DFT results

crystal & space group & case & theory & remark & result & experiment \\
\hline
yttrium orthoaluminate (YAlO$_3$) & R$\bar{3}$c, No. 167 & +1% biaxial strain parallel to (0001) & PBE & - & mean atomic volume 10 Å3/atom & unstrained YAlO3 (P63/mmc): volume 12.34 Å³/atom (diffraction) \\
TaCoRe & P3m1, No. 156 & - & AM05 & - & magnetization M 0.7 μ_B/atom & - \\
WMo2ReS8 & - & 2D slab, both in-plane lattice constants changed by -1.2% & PBE & - & E$_{vac}$ − E$_F$ 4.3 eV & - \\
RhPt & R$\bar{3}$m, No. 166 & +2.4% [1$\bar{1}$00]/[11$\bar{2}$0] shear strain & PBE & - & min. optical phonon freq. at Γ (imag. as negative) 115.3 cm^-1 & - \\
V$_2$SiN$_2$S$_2$ & P$\bar{6}$m2, No. 187 & -1.6% biaxial strain parallel to (0001) & PBE & - & a 2.972 Å; c-axis length 10.43 Å; mass density 4.625 g/cc; mean nearest-neighbor separation 2.062 Å; shortest center-to-vertex distance in the N coordination polyhedron 1.716 Å; distance from nitrogen to the furthest atom in its first coordination sphere 2.148 Å & - \\
gold (Au) & Fm$\bar{3}$m, No. 225 & - & LDA & - & mean atomic volume 17 Å3/atom & volume 16.96 Å³/atom (diffraction) \\
Cd$_3$HgZn$_2$Se$_6$ & P3m1, No. 156 & - & Stillinger-Weber (force field) & - & mean atomic volume 26 Å3/atom & - \\
Ti$_4$Al$_2$CN & P$\bar{3}$m1, No. 164 & - & TPSS & doubtful: it includes the strain energy of another functional's geometry & formation enthalpy -1.0 eV atom⁻¹ & - \\
TiHfGe2 & P-6m2 & - & PBE & - & density of states at the Fermi energy 0.763 states/eV per atom; average electron speed at the Fermi level 4.073 10⁵ m/s & - \\
K$_4$HgP$_2$ & R$\bar{3}$m, No. 166 & - & PBEsol+D3 & doubtful: it includes the strain energy of another functional's geometry & formation enthalpy -0.4 eV atom⁻¹ & - \\
MoCu & P4/nmm & - & WC & - & electronic density of states near the Fermi level (within about 0.2 eV) 0.619 states/eV per atom; average electron speed at the Fermi level 4.091 10⁵ m/s & - \\
hexagonal boron nitride & - & - & PET-OMAD-S (machine-learned potential) & doubtful: it includes the strain energy of another functional's geometry & formation enthalpy -1.3 eV atom⁻¹ & formation enthalpy -254.4 kJ/mol (hexagonal, 298 K) \\
MgZn$_3$O$_4$ & Cm, No. 8 & +3% biaxial strain parallel to (001) & rigid-ion Morse (force field) & - & strain energy 10.07 meV atom⁻¹; mean in-plane stress σ$_∥$ (positive = tensile) 4.490 GPa & - \\
hcp Co & P63/mmc & at 15 GPa & PET-OMat-S (machine-learned potential) & - & min. optical phonon freq. at Γ (imag. as negative) 226.8 cm^-1 & - \\
Cd$_4$TeSe$_3$ & P$\bar{4}$3m, No. 215 & - & PET-OMAD-S (machine-learned potential) & - & formation enthalpy -0.5 eV atom⁻¹ & - \\
baddeleyite (zirconia) & - & - & PBEsol & - & mean atomic volume 12 Å3/atom & volume 11.88 Å³/atom (diffraction) \\
In$_5$GaAl$_2$N$_8$ & Cm, No. 8 & -2.4% biaxial strain parallel to (001) & r²SCAN & - & a 22.11 Å; b lattice parameter 3.291 Å; c-axis length 5.999 Å; mass density 6.346 g/cc; mean nearest-neighbor separation 1.984 Å; shortest center-to-vertex distance in the In coordination polyhedron 2.084 Å & - \\
CuGaSTe & R3m & - & PBEsol & - & a 3.969 Å; c-axis length 19.59 Å; mass density 5.461 g/cc; mean nearest-neighbor separation 2.344 Å; distance from sulfur to the furthest atom in its first coordination sphere 2.317 Å & - \\
SbTaH$_8$ & Pmmm, No. 47 & - & PBE+D3(BJ) & - & electronic density of states near the Fermi level (within about 0.2 eV) 0.248 states/eV per atom & - \\
zirconium nitride (ZrN) & P6$_3$/mmc, No. 194 & -1.5% uniaxial deformation along [11$\bar{2}$0] & CHGNet 0.3.0 (machine-learned potential) & - & mean atomic volume 12 Å3/atom & unstrained ZrN (Fm-3m): volume 11.99 Å³/atom (diffraction) \\
In$_2$GaAlAs$_4$ & Pmm2, No. 25 & - & PBE & - & mean atomic volume 26 Å3/atom & - \\
Ni$_2$Ti$_2$O$_7$ & C2/m, No. 12 & - & r²SCAN & - & magnetization M 0.0 μ_B/atom & - \\
Sc4AlN5 & C2/m & -2% biaxial strain in the (010) plane & PBE & - & strain energy 13.54 meV atom⁻¹; mean in-plane stress σ$_∥$ (positive = tensile) -9.944 GPa & - \\
AuBiTe2 & P3m1 & - & PET-OMAD-S (machine-learned potential) & - & mean atomic volume 36 Å3/atom & - \\